mBEEF gives Dy₂AsO₂ (I4/mmm, #139) (remark: doubtful: it includes the strain energy of another functional's geometry) a formation energy of -2.7 eV/atom.
HSE06 predicts that NbBiPb₂O₆ (R3, #146) has a computed smallest direct gap of 3.539 eV.
As measured, unstrained GaAs (F-43m) has a highest zone-centre phonon of 269 cm⁻¹ (far-infrared ellipsometry). PBEsol gives zinc-blende GaAs (F-43m) (+2.25% shear strain between [110] and [001]) (remark: without LO-TO splitting) a highest zone-center phonon frequency of 267 cm-1.
HSE06 predicts that Al₄PSb₃ (P4̄m2, #115) (in the unit cell of Ga₄PSb₃) has a computed smallest direct gap of 1.457 eV.
HSE06 gives GaScN₂ (P4/nmm, #129) a computed band gap of 1.5 eV.
optB88-vdW predicts that Ag₃SF₂ (C2/m, #12) has a density of states within about 0.4 eV of the Fermi level of 0.324 states/eV per atom.
LDA predicts that BaGaAs (P3m1) has a volume of 27 Å³/atom.
LDA predicts that B₅AlN₄As₂ (P3m1, #156) has a density of states within about 0.4 eV of the Fermi level of 0.101 states/eV per atom.
SevenNet-0 (machine-learned potential) gives W₂NiCoP₄ (P3̄m1, #164) a formation energy of -0.5 eV/atom.
WC gives Cu₂YMg (Fm3̄m, #225) a formation energy of -0.2 eV/atom.
r2SCAN predicts that HgSrSi (P6₃/mmc, #194) (uniaxial strain ε = +0.8% along [0001]) has a volume of 26 Å³/atom.
SCAN gives MoWAl₂ (Fm3̄m, #225) a density of states within about 0.2 eV of the Fermi level of 1.180 states/eV per atom and a mean Fermi velocity of 4.610 10⁵ m/s.
rMS-RPBEl gives Au₈TiZrSc₂ (I4/mmm, #139) (remark: doubtful: it includes the strain energy of another functional's geometry) a formation energy of -0.8 eV/atom.
r2SCAN gives ZrMg₂O₄ (C2/m, #12) a lattice constant a of 10.95 Å, a lattice constant b of 3.334 Å, a lattice constant c of 5.150 Å, a density of 3.749 g/cm³, a mean distance to the nearest neighbour of 1.984 Å and a β of the conventional cell of 106.2 °.
LDA predicts that Ag2LiRhH6 (Fm-3m) has a static dielectric constant of 25.
MACE-MPA-0+D3(BJ) (machine-learned potential) gives Pb2Ga2O5 (Ima2) an elastic Debye temperature of 298.6 K.
r2SCAN gives RbBe2F5 (C2) (+6.75% shear strain between [001] and [010]) an energy relative to the unstrained cell of 3.531 meV/atom and a shear stress of 1.202 GPa.
r2SCAN gives Pb2CuAuO4 (P4/mmm) a density of 9.987 g/cm³, a mean distance to the nearest neighbour of 2.103 Å, a lattice constant a of 3.738 Å, a lattice constant c of 8.794 Å and a mean distance from the Pb site to its 8 nearest neighbours of 2.670 Å.
PBEsol predicts that CdGePBi (I2₁2₁2₁, #24) has a lowest optical phonon at the zone centre (negative if imaginary) of 29.01 cm⁻¹.
r2SCAN0 predicts that AuAlS2 (R-3m) (+2% biaxial strain in the (0001) plane, other dimensions held) has a computed band gap of 3.5 eV.
r2SCAN+rVV10+SOC predicts that Ga₂TiHfZr₈ (I4/mmm, #139) has a density of states within about 0.4 eV of the Fermi level of 1.124 states/eV per atom.
PBEsol predicts that MnSnF6 (Fm-3m) (remark: not the ground state; doubtful: two programs disagree under PBEsol) has a lowest optical phonon at the zone centre (negative if imaginary) of -36.27 cm⁻¹.
PET-MAD-S 1.6 (machine-learned potential) gives ScYPt2 (P4/mmm) a volume of 19 Å³/atom.
PBEsol+SOC predicts that Co₃Ni₂Cu (P4/mmm, #123) (in the unit cell of PtNi₂Co₃) has a density of states within about 0.2 eV of the Fermi level of 1.339 states/eV per atom, a largest spin moment on one atom of 1.761 μB and a largest orbital moment on one atom, in size of 0.107 μB.